Calculated properties

| Crystal | Space group | System | experiment | Theory | Remark | Result |
|---|---|---|---|---|---|---|
| ordered Ge₀.₂₅Si₀.₇₅C | Pmm2, orthorhombic | (001) biaxial strain, ε = -2% | - | GFN1-xTB (tight binding) | doubtful: it relaxed to a cell whose proportions differ from the given one's by over 8% | mean atomic volume 11.9 Å3/atom |
| delta-GaSe | - | (0001) biaxial strain, ε = +3% | - | PBE+D3(BJ) | - | lattice strain perpendicular to the (0001) planes -1.866 % |
| Ba₃HfTi₂O₉ | Cmmm, orthorhombic | - | - | DFT (PBE) | - | mean atomic volume 13.7 Å3/atom |
| HfZr₂WCl₁₂ | R3̄m, rhombohedral | - | - | DFT (r2SCAN) | doubtful | electronic density of states near the Fermi level (within about 0.4 eV) 0.423 states/eV per atom |
| MoReS₄ | P6̄m2, hexagonal | - | - | rSCAN | - | electronic density of states near the Fermi level (within about 0.2 eV) 0.557 states/eV per atom |
| Mg₂ZrTiO₆ | P4/mmm, tetragonal | - | - | MACE-MPA-0 (machine-learned potential) | - | bulk modulus B 178 GPa |
| RbMgF3 | Pm-3m | on the lattice of CsMgF3 | - | GW (G0W0@PBE) | - | calculated band gap Eg 10.55 eV |
| W₃SnS₄Te₄ | P3m1, trigonal | - | - | PBE+D3(BJ) | - | mean atomic volume 21.8 Å3/atom |
| L21-TiNi₂Al | - | - | - | EAM (force field) | - | mean atomic volume 13.9 Å3/atom |
| PdFe | Pm3̄m, cubic | - | PdFe (alloy, Fm-3m): saturation moment per atom = 1.685 μB (magnetic induction) | DFT (PBEsol) | not the ground state | magnetic moment 1.69 μB/atom |
| PtNi₃GeSi₃ | Pm, monoclinic | +2% [100] uniaxial strain, lateral dimensions fixed | - | DFT (r2SCAN) | - | avg. NN distance rNN 2.317 Å; shortest Ni–neighbor distance in the first coordination shell 2.251 Å; maximum distance from Ni to its first-shell neighbors 2.859 Å |
| YScO₃ | I4/mcm, tetragonal | - | - | MACE-MPA-0 (machine-learned potential) | - | mean atomic volume 12.7 Å3/atom |
| L10 NiFe | P4/mmm, tetragonal | at 5 GPa | NiFe (alloy, Fm-3m) at ambient pressure: saturation moment per atom = 1.64 μB (magnetic induction) | DFT (PBEsol) | - | magnetic moment 1.63 μB/atom |
| CsCl-type NaBr | Pm-3m | - | NaBr (Fm-3m): volume = 26.65 Å³/atom (305 K, diffraction) | DFT-LDA | - | mean atomic volume 23.5 Å3/atom |
| YPb3 | Pm-3m | - | a = 4.813 Å (experimental value quoted from Havinga et al. 1970) | DFT (PBEsol) | - | crystal density 10.64 g cm⁻³; avg. NN distance rNN 3.397 Å; lattice parameter a 4.804 Å; ⟨d⟩ from the Y site to its 12 NNs 3.397 Å |
| SbInSe₂Te | - | two-dimensional crystal, in-plane strain: +0.5%, biaxial | - | PET-OMAD-S (machine-learned potential) | - | strain-induced change in total energy 0.372 meV per atom; average in-plane stress (tensile positive) 0.408 N/m |
| Cd2Zn2S3Se | P3m1 | - | - | PET-OMAD-S (machine-learned potential) | - | modulus of rigidity (Hill average) 21.31 GPa; Young's modulus E in the Hill approximation 57.43 GPa; elastic stiffness coefficient c11 88.57 GPa; elastic stiffness coefficient c12 48.31 GPa; elastic stiffness coefficient c13 42.95 GPa; elastic stiffness coefficient c33 124.6 GPa |
| FeSi | C2/m, monoclinic | - | FeSi (P213): formation enthalpy = -78.5 kJ/mol (at 298 K, by metal solution calorimetry) | revPBE | doubtful: it includes the strain energy of another functional's geometry | formation energy per atom -0.31 eV per atom |
| SnGeSiO₆ | Cc, monoclinic | - | - | DFT (PBE) | - | formation energy per atom -1.97 eV per atom |
| Al₃PAsSb | P3m1, trigonal | at 2 GPa | - | DFT (PBE) | - | volume change -2.925 % |
| FeCoNi₂ | Pmma, orthorhombic | - | - | EAM (force field) | - | mean atomic volume 11.2 Å3/atom |
| alpha-GaPO₄ | - | (0001) biaxial strain, ε = +1% | unstrained GaPO4 (P3121): band gap = 7.1 eV | HSE06@PBE | - | calculated Eg (direct) 6.410 eV |
| RbCdF3 | Pm-3m | - | - | DFT-LDA | without LO-TO splitting | highest phonon wavenumber at q = 0 (without LO–TO splitting) 457 cm-1 |
| ZrGeO₄ | P4/mmm, tetragonal | - | - | DFT (r2SCAN) | - | formation energy per atom -2.25 eV per atom |